Simulation summary

AgBi2S3Cl in P21/m, +1% biaxial strain in the (001) plane by PBEsol -> cell volume per atom 22.7 Å3/atom [experiment: unstrained AgBi2S3Cl (P21/m): volume = 23.39 Å³/atom (diffraction)]
Ba₂AgAu₄Sb₃ in P-4m2, #115 by PBEsol -> cell volume per atom 25.1 Å3/atom